Computed values

In experiments on InSe (γ, R3m), the hole mass is 0.73 m_e (in the basal plane, photoluminescence).
Task: estimate the rSCAN result for monoclinic indium monoselenide [C2/m].
Answer: m_h* (harmonic average over directions) 0.288 mₑ

Task: estimate the PBE+U result for layered Li2MnO3 (uniaxial strain ε = -1.6% along [010]) (remark: doubtful).
Answer: m_h* (harmonic average over directions) 1.932 mₑ

Q: What does PBE give for cuprite-type silver(I) oxide [Pn-3m]?
A: The C11 is 70.23 GPa, the C12 is 66.93 GPa and the C44 is -0.74 GPa.

Q: What does GW (G0W0@PBE) give for Al2PAs [R3m] (at 8 GPa)?
A: The calculated band gap is 1.94 eV.

Task: estimate the PBE result for MgGeSb2 [Pna21].
Answer: m_e* 0.05 mₑ

Task: estimate the revPBE result for RhCuAl [Imma] (at 12 GPa).
Answer: average DOS within approximately ±0.2 eV of the Fermi level 0.430 states/eV per atom

Task: estimate the rSCAN result for FeSi [P213] (on the lattice of OsSi).
Answer: average DOS within approximately ±0.2 eV of the Fermi level 0.796 states/eV per atom, DOS spin polarization near E_F -46.16 % and largest atomic spin magnetic moment 1.973 μ_B

Task: estimate the PBE result for Cd3B2Pb3C2 [P-6m2] (at 12 GPa).
Answer: atomic volume 17.5 Å^3/atom

Q: What does PET-OMat-S (machine-learned potential) give for Co3NiGeSi3 [Pm]?
A: The G_VRH is 83.02 GPa and the Young's modulus E in the Hill approximation is 214.6 GPa.

Task: estimate the r2SCAN result for Ca2RuO4 (dicalcium ruthenate) [Cmce] (ε_biax = +2% in the (001) plane).
Answer: maximum first-shell bond length around oxygen 2.330 angstrom and relative change in the (001) interplanar spacing -2.185 %

Task: estimate the PET-OMat-S (machine-learned potential) result for HfTaVN3 [P3m1].
Answer: lowest optical phonon frequency at Γ (imaginary shown as negative) 95.31 1/cm

Task: estimate the SevenNet-l3i5 (machine-learned potential) result for LaScO3 (lanthanum scandate) [P3m1] (remark: without LO-TO splitting).
Answer: highest phonon wavenumber at q = 0 (without LO–TO splitting) 559 1/cm

Task: estimate the PBE result for inverse spinel magnesium orthostannate [Imma].
Answer: incompressibility 130 GPa

Task: estimate the r2SCAN result for 2H-elemental silver (starting from hexagonal close packing) (remark: doubtful: it includes the strain energy of another functional's geometry).
Answer: total energy with respect to the face-centered cubic phase 4.68 meV per atom

Task: estimate the PET-OMat-S (machine-learned potential) result for Ti4CN3 [C2/m] (+1.6% uniaxial strain along [100]).
Answer: atomic volume 9.8 Å^3/atom

Task: estimate the LDA result for ReBiO4 [Cmcm] (-3% uniaxial strain along [001]).
Answer: maximum first-shell bond length around rhenium 2.002 angstrom and average transverse strain 0.772 %

Task: estimate the PBEsol result for HfTa3O8 [Cmmm].
Answer: calculated band gap 0.00 eV

Task: estimate the PET-OMAD-S (machine-learned potential) result for Na4TiP2O9 [Cmme].
Answer: atomic volume 13.0 Å^3/atom

Task: estimate the GFN1-xTB (tight binding) result for β1-trinickel silicide (ε_biax = +3.6% in the (111) plane).
Answer: lowest optical phonon frequency at Γ (imaginary shown as negative) -101.7 1/cm

Experiment gives GaAlO3 (alloy, R-3c) a band gap of 6.45 eV (film, XPS energy-loss onset).
Q: What does HSE06@PBE give for monoclinic GaAlO3 [C2/m] (sheared by +5.4% between the [001] and [010] axes)?
A: The calculated band gap is 5.06 eV.

Task: estimate the PET-MAD-S 1.6 (machine-learned potential) result for LiSbTa2N4 [I-4m2].
Answer: incompressibility 207 GPa

Experimentally, unstrained MnHg (Pm-3m) has an ordered moment of 3.9 μB (for Mn, neutron diffraction).
Q: What does PBE give for CsCl-type MnHg [Pm-3m] (ε_biax = -3% in the (111) plane)?
A: The average DOS within approximately ±0.4 eV of the Fermi level is 0.606 states/eV per atom, the largest atomic spin magnetic moment is 3.740 μ_B, the elastic strain energy is 18.93 meV per atom and the average in-plane normal stress (+ tensile, − compressive) is -5.712 GPa.

Task: estimate the PBE result for Rb2ZrF6 (rubidium hexafluorozirconate) [P-3m1] (remark: without LO-TO splitting).
Answer: highest phonon wavenumber at q = 0 (without LO–TO splitting) 554 1/cm

Task: estimate the r2SCAN result for Rb3CrGe2O7 [P63/mmc].
Answer: largest atomic spin magnetic moment 2.850 μ_B